Calculated properties

With r²SCAN+DMFT at 600 K with a fixed double counting, paramagnetic, we obtain for HfTi₃As₂ (#107) a paramagnet's gap by DMFT of 0.0 eV, a mass enhancement by DMFT of 1.23, an electronic heat capacity coefficient γ by DMFT, per formula unit of 8.8 mJ/(mol K²), an instantaneous local moment by DMFT of 1.604 μB and a lasting local moment by DMFT of 0.18 μB. With PBEsol+DMFT at 600 K with no U on the anions, paramagnetic, we obtain for Ba2NbO4 (I4/mmm) (double counting: following, bands: pbesol, kelvin: 600) a paramagnet's gap by DMFT of 0.0 eV, a mass enhancement by DMFT of 1.22, an electronic heat capacity coefficient γ by DMFT, per formula unit of 7.4 mJ/(mol K²), a paramagnet's largest lasting local moment along one axis by DMFT of 0.24 μB and a largest instantaneous local moment along one axis by DMFT of 1.551 μB. With r²SCAN+DMFT at 600 K with a fixed double counting, paramagnetic, we obtain for τ7-Fe₂Al₃Si₃ a paramagnet's gap by DMFT of 0.0 eV, a mass enhancement by DMFT of 1.15, an electronic heat capacity coefficient γ by DMFT, per formula unit of 5.4 mJ/(mol K²), a largest instantaneous local moment along one axis by DMFT of 1.56 μB and a paramagnet's largest lasting local moment along one axis by DMFT of 0.08 μB. Calculations on Fe₅Si₂B (#140) (j: 0.95, double counting: fixed, bands: r2scan, kelvin: 600) with r²SCAN+DMFT at 600 K with J = 0.95 eV and a fixed double counting, paramagnetic yield a paramagnet's gap by DMFT of 0.0 eV, a paramagnet's largest lasting local moment along one axis by DMFT of 1.08 μB and a largest instantaneous local moment along one axis by DMFT of 1.99 μB. Calculations on Ni₃Ir₈ (#12) with r²SCAN+DMFT at 600 K with a fixed double counting, paramagnetic yield a paramagnet's gap by DMFT of 0.0 eV, a mass enhancement by DMFT of 1.20, an electronic heat capacity coefficient γ by DMFT, per formula unit of 33.6 mJ/(mol K²), a largest instantaneous local moment along one axis by DMFT of 1.04 μB and a paramagnet's largest lasting local moment along one axis by DMFT of 0.18 μB. With PBEsol+DMFT at 600 K with no U on the anions, paramagnetic, we obtain for 4H-strontium manganese trioxide (double counting: following, bands: pbesol, kelvin: 600) a paramagnet's gap by DMFT of 1.35 eV, a paramagnet's largest lasting local moment along one axis by DMFT of 2.73 μB and a largest instantaneous local moment along one axis by DMFT of 2.99 μB. Experiment gives SrMnO3 (4H hexagonal perovskite, P63/mmc) a band gap of 2.5 eV (film, UV-Vis transmission). Calculations on Fe₆Ge₅ (#12) with r²SCAN+DMFT at 600 K with a fixed double counting, paramagnetic yield a paramagnet's gap by DMFT of 0.0 eV, an instantaneous local moment by DMFT of 2.059 μB and a lasting local moment by DMFT of 1.20 μB. With r²SCAN+DMFT at 600 K with a fixed double counting, paramagnetic, we obtain for Heusler Co₂MnGa (#225) a paramagnet's gap by DMFT of 0.0 eV, a largest instantaneous local moment along one axis by DMFT of 3.48 μB and a paramagnet's largest lasting local moment along one axis by DMFT of 3.26 μB. Measurements on it find a band gap of 0 eV (L2_1 full Heusler, metallic, no gap).